{"compound": "tetragonal Ag5Fe4", "space_group": "#139", "system": "on the lattice of Fe4Pt5", "method": "DFT-LDA", "density of states within about 0.2 eV of the Fermi energy [states/eV per atom]": 0.617, "electron spin polarization in an energy window around E_F [%]": -42.30, "maximum site-projected spin moment [μ_B]": 2.448}
{"compound": "orthorhombic CdPb3STe3", "space_group": "#38", "method": "DFT (PBEsol)", "lowest zone-center optical phonon frequency (negative if imaginary) [1/cm]": 30.49}
{"compound": "orthorhombic VNbC", "space_group": "#65", "method": "r²SCAN+SOC", "remark": "doubtful: it includes the strain energy of another functional's geometry", "ΔH_f [eV atom⁻¹]": -0.54}
{"compound": "trigonal Pb2Cu2ScCa", "space_group": "#164", "method": "DFT-LDA", "density of states within about 0.2 eV of the Fermi energy [states/eV per atom]": 0.461}
{"compound": "tetragonal AuIrBa2N", "space_group": "#123", "method": "DFT (PBEsol)", "lowest zone-center optical phonon frequency (negative if imaginary) [1/cm]": 27.63}
{"compound": "chalcopyrite GaCuTe2", "system": "+1.5% uniaxial strain along [110]", "method": "r²SCAN+SOC", "mean atomic volume [Å3/atom]": 27.5}
{"compound": "rhombohedral TlHF2", "space_group": "#166", "method": "PET-MAD-S 1.6 (machine-learned potential)", "elastic constant C44 [GPa]": 1.31, "Poisson's ratio (Hill)": 0.441, "polycrystalline longitudinal sound velocity [km/s]": 2.300, "v_t (polycrystal) [km/s]": 0.749, "Debye temperature Θ_D from the average sound velocity [K]": 94.51}
{"compound": "tetragonal NaCl2F", "space_group": "#123", "method": "DFT-LDA", "hole conductivity effective mass (directional harmonic mean) [m_e]": 1.417}
{"compound": "orthorhombic WHf2VC4", "space_group": "#47", "method": "DFT (PBEsol)", "density of states within about 0.2 eV of the Fermi energy [states/eV per atom]": 0.413, "polycrystalline shear modulus in the Voigt-Reuss-Hill approximation [GPa]": 200.4, "Hill Young's modulus E_H [GPa]": 488.3, "Poisson's ratio (Hill)": 0.218, "polycrystalline longitudinal sound velocity [km/s]": 6.732, "v_t (polycrystal) [km/s]": 4.042}
{"compound": "rhombohedral InYAgNaI6", "space_group": "#146", "system": "+1% biaxial strain in the (0001) plane", "method": "PET-MAD-S 1.6 (machine-learned potential)", "lowest zone-center optical phonon frequency (negative if imaginary) [1/cm]": 30.57}
{"compound": "tetragonal TaCaNO2", "space_group": "#140", "method": "DFT (PBEsol)", "CBM effective mass [m_e]": 0.34}
{"compound": "Zr3Ti3Mn2CoPd3", "space_group": "Cmm2", "method": "r2SCAN meta-GGA", "density of states within about 0.4 eV of the Fermi energy [states/eV per atom]": 0.815, "maximum zone-centre vibrational frequency of the computational cell [1/cm]": 285.4, "alloy formation enthalpy from the P4mm parent compounds ZrTiCoPd and ZrTiMnPd [meV per atom]": 10.33}
{"compound": "CrZrAs2", "space_group": "P-3m1", "method": "r2SCAN meta-GGA", "density of states within about 0.4 eV of the Fermi energy [states/eV per atom]": 0.430, "maximum zone-centre vibrational frequency of the computational cell [1/cm]": 264.2, "maximum site-projected spin moment [μ_B]": 3.142}
{"compound": "orthorhombic SnCa2O4", "space_group": "#55", "system": "+3% biaxial strain in the (001) plane", "method": "AM05", "mean atomic volume [Å3/atom]": 13.8, "experiment": "unstrained SnCa2O4 (Pbam): volume = 13.02 Å³/atom (diffraction)"}
{"compound": "tetragonal HgAg2SiS4", "space_group": "#121", "method": "HSE06 hybrid DFT", "theoretical min. direct gap [eV]": 1.745, "hole conductivity effective mass (directional harmonic mean) [m_e]": 1.070}
{"compound": "rhombohedral AsP3", "space_group": "#146", "method": "PBEsol on HSE06 bands with spin–orbit coupling", "electron mobility (directional average, 300 K) [cm² V⁻¹ s⁻¹]": 108.4, "μ_e in the basal plane at 300 K [cm² V⁻¹ s⁻¹]": 60.85, "electron mobility along the c axis at 300 K [cm² V⁻¹ s⁻¹]": 203.4, "direction-averaged hole drift mobility at 300 K [cm² V⁻¹ s⁻¹]": 222.1, "in-plane (ab) hole mobility at 300 K [cm² V⁻¹ s⁻¹]": 230.2, "hole drift mobility μ_p (∥ c, T = 300 K) [cm² V⁻¹ s⁻¹]": 206.0}
{"compound": "rhombohedral SnCdPb3S5", "space_group": "#160", "system": "+1% uniaxial strain along [0001]", "method": "MS-B86bl", "theoretical min. direct gap [eV]": 0.560}
{"compound": "cubic ordered K0.5Li1.5O", "space_group": "#224", "method": "DFT (PBEsol)", "mean atomic volume [Å3/atom]": 12.9}
{"compound": "Ti2RuZn", "space_group": "P4/mmm", "method": "r2SCAN meta-GGA", "cell length a [angstrom]": 3.088, "c-axis length [angstrom]": 6.217, "crystallographic density D_x [g/cm^3]": 7.342, "mean NN distance [angstrom]": 2.666}
{"compound": "monoclinic ordered Mg0.5Cd0.5Te0.5S0.5", "space_group": "#6", "method": "BLYP", "alloy formation enthalpy from the Pm parent compounds MgCdTe2 and MgCdS2 [meV per atom]": 25.59}
{"compound": "AlB2-type VB2", "space_group": "P6/mmm", "method": "r²SCAN+SOC", "density of states within about 0.2 eV of the Fermi energy [states/eV per atom]": 0.382}
{"compound": "monoclinic Pb3GeSe8", "space_group": "#10", "method": "rVV10", "ΔH_f [eV atom⁻¹]": -0.11}
{"compound": "rhombohedral TlAsF6", "space_group": "#148", "method": "r²SCANh", "theoretical energy gap [eV]": 6.20}
{"compound": "orthorhombic Sn2InNi3", "space_group": "#65", "method": "r²SCAN+rVV10", "density of states within about 0.4 eV of the Fermi energy [states/eV per atom]": 0.391}